zinc blende aluminium phosphide, +2.4% shear, axes [110] and [001] | GW (G0W0 from LDA) | calculated E_g^dir: 3.855 eV [observed: unstrained AlP (F-43m): smallest direct gap = 3.62 eV (experimental value from Madelung's handbook)]
magnesite (MgCO3) (R-3c), +0.8% biaxial strain in the (10-10) plane | TPSS | calculated E_g^dir: 5.831 eV
rock salt NaCl, at 6 GPa | LDA | calculated E_g^dir: 5.686 eV [observed: NaCl (NaCl structure, Fm-3m) at ambient pressure: band gap = 8.5 eV (approximate value)]
Na2Te (Fm-3m), -1.6% uniaxial strain along [110] | HSE06@PBE | calculated E_g^dir: 2.820 eV
rock salt strontium selenide | GW (G0W0 from PBE) | calculated E_g^dir: 4.129 eV [observed: smallest direct gap = 4.47 eV (single crystal, optical spectra)]
potassium calcium fluoride fluoroperovskite (Pm-3m, no. 221) | GW (G0W0 from LDA) | calculated E_g^dir: 10.36 eV [observed: KCaF3 (Pnma): band gap = 10.86 eV]
cobalt antimony sulfide (P2_13, no. 198) | PBEsol | calculated E_g^dir: 0.695 eV [observed: CoSbS (pararammelsbergite type, Pbca): band gap = 0.5 eV (thermal gap, from data above 600 K, resistivity vs temperature)]
KTaO3 (Pm-3m) | GW (G0W0 from PBE) | calculated E_g^dir: 4.105 eV [observed: smallest direct gap = 4.15 eV (295 K, spectroscopic ellipsometry)]
rock salt magnesia, at 4.5 GPa | B3LYP | calculated E_g^dir: 7.234 eV [observed: MgO (Fm-3m) at ambient pressure: band gap = 7.6 eV]
antifluorite potassium sulphide, at 6 GPa | GW (G0W0 from PBE) | calculated E_g^dir: 5.162 eV
rock-salt SrS (Fm-3m), -0.5% uniaxial strain along [001] | GW (G0W0 from PBE) | calculated E_g^dir: 4.379 eV [observed: unstrained SrS (NaCl type, Fm-3m): smallest direct gap = 4.83 eV (single crystal, 2 K, direct gap at X point)]
Cd2PbS3 (I-4m2) | HSE06@PBE | calculated E_g^dir: 1.948 eV
cuprite (copper(I) oxide) | GW (G0W0 from PBE) | calculated E_g^dir: 1.250 eV [observed: band gap = 2.17 eV]
zinc blende cadmium telluride, at 6 GPa | GLLB-SC | calculated E_g^dir: 1.890 eV [observed: CdTe (F-43m) at ambient pressure: band gap = 1.5 eV (bulk)]
NiYSb (F-43m, no. 216) | HSE06 | calculated E_g^dir: 1.641 eV
Pb2CdSTe2 (P-3m1) | HSE06 | calculated E_g^dir: 1.182 eV
AlInSb2 (P-4m2, no. 115) | RPBE | calculated E_g^dir: 0.629 eV
magnesium metasilicate ilmenite | HSE06@PBE | calculated E_g^dir: 8.083 eV [observed: MgSiO3 (enstatite, Pbca): band gap = 8.8 eV (300 K, normal-incidence specular reflectance)]
w-aluminum nitride, ε_biax = +2% in the (0001) plane | HSE06 | calculated E_g^dir: 5.057 eV [observed: unstrained AlN (wurtzite, P63mc): band gap = 6.2 eV (300 K, direct)]
zinc blende ZnO, ε_biax = +0.75% in the (001) plane | HSE06@PBE | calculated E_g^dir: 2.409 eV [observed: unstrained ZnO (zinc blende, F-43m): band gap = 3.27 eV]
ZnCaO2 (I4_1/amd, no. 141) | PBE+U | calculated E_g^dir: 2.997 eV
lithium iodide (P6_3mc, no. 186) | HSE06 | calculated E_g^dir: 5.494 eV [observed: LiI (P63mc): optical gap = 6.12 eV (film, exciton spectrum)]
galena (lead(II) sulfide), +3% (111) biaxial strain, out-of-plane dimension fixed | mBJ | calculated E_g^dir: 1.324 eV [observed: unstrained PbS (rocksalt, Fm-3m): smallest direct gap = 0.41 eV (300 K, direct)]
cubic perovskite potassium magnesium trifluoride, +2.4% (001) biaxial strain, out-of-plane dimension fixed | GW (G0W0 from PBE) | calculated E_g^dir: 11.33 eV
B2AsSb (R3m, no. 160), +0.75% axial strain in the [0001] direction | HSE06@PBE | calculated E_g^dir: 2.197 eV
alpha-germanium monotelluride (R3m, no. 160), at 3 GPa | B3LYP (remark: doubtful: the step to a band edge, which was taken from another method's bands, may not hold here) | calculated E_g^dir: 0.913 eV
zinc-blende ZnS (F-43m), -0.8% uniaxial strain along [111] | PBE+D3(BJ) | calculated E_g^dir: 2.323 eV [observed: unstrained ZnS (cubic, F-43m): band gap = 3.67 eV (298 K)]
MgZnO2 (P4/mmm), +1.5% shear strain between [001] and [100] | AM05+U | calculated E_g^dir: 3.214 eV [observed: MgZnO2 (alloy, P63mc): band gap = 4.5 eV (film)]
TlScSe2 (R-3m, no. 166) | rev-vdW-DF2 | calculated E_g^dir: 1.037 eV
zinc blende aluminum antimonide | PBE | calculated E_g^dir: 1.538 eV [observed: smallest direct gap = 2.2 eV (Gamma-point gap)]
3C-silicon carbide, ε_biax = -1.2% in the (001) plane | HSE06@PBE | calculated E_g^dir: 5.761 eV [observed: unstrained SiC (3C, F-43m): smallest direct gap = 5.8 eV (X5v-X1c critical point transition, assigned with band calculation, reflectivity)]
zinc-blende BP (F-43m), -2.4% biaxial strain in the (001) plane | PBE0 | calculated E_g^dir: 4.942 eV [observed: BP (F-43m): smallest direct gap = 4.25 eV (film, photo- and electroreflectance)]